Computed values

Calculations on Y3Zr4O12F [R3] with HSE06 yield a net magnetic moment μ of 0.00 μ_B/atom.

With r2SCAN+rVV10, we obtain for GaFrTe2 [I4/mcm] a theoretical minimum direct band gap of 1.70 eV.

With r2SCAN, we obtain for the (11-22) surface of Ba2Th3CSb3 [P63/mcm] an E_surf of 0.60 J m-2.

With r2SCAN, we obtain for LaMo2Si2C [P4/mmm] a net magnetic moment μ of 0.00 μ_B/atom.

With HSE06, we obtain for Si3SbAs3 [C2/m] a theoretical minimum direct band gap of 1.49 eV and a theoretical band gap with SOC of 1.20 eV.

With r2SCAN, we obtain for EuNdON [P4/mmm] (remark: 4f moments left out) a largest atomic magnetic moment of 6.55 μ_B, a magnetization of 1.21 T, a magnitude of the spin polarisation of the Fermi-level density of states of 82 % and an energetic preference for ferromagnetism over the lowest-lying alternative ordering of 4 meV per magnetic atom.

With r2SCAN+rVV10, we obtain for ThGeS4 [P21/c] a formation enthalpy of -1.29 eV per atom.

With r2SCAN+rVV10, we obtain for Cd4ZnBe3S8 [Pc] a Young's modulus of 83 GPa.

With r2SCAN, we obtain for W12Y5NaO32 [P2/m] a net magnetic moment μ of 0.00 μ_B/atom.

In experiments on Li3PO4 (Pmn21), the formation enthalpy is -2096 kJ/mol, or -2.715 eV/atom (powder, 298.15 K, evaluated thermochemical data). Calculations on β-Li3PO4 [Pmn21] with r2SCAN yield a formation enthalpy of -2.59 eV per atom.

With the study of adsorption in HSE06 (starting from r2SCAN's structures), we obtain for the (001) surface of NaBaAgSiO4 [P-421m] (slab: large) a HSE06 adsorption energy of CO of -0.77 eV.

Calculations on natrotantite (Ta4Na2O11) (spin-paired calculation) with r2SCAN+U yield a G-modulus of 57.9 GPa and a Young's modulus of 156 GPa.